First-principles data

DFT-HSE06 run on SrTa2O6 (Pbcn) finished: calculated smallest valence-to-conduction band separation at the same k-point = 6.02 eV, calculated electronic band gap Eg with SOC included = 5.96 eV; vs lab value: SrTa2O6 (Pnma): band gap 4.4 eV (powder, diffuse-reflection absorption spectroscopy); SrTa2O6 (orthorhombic, Pnma): band gap 4.4 eV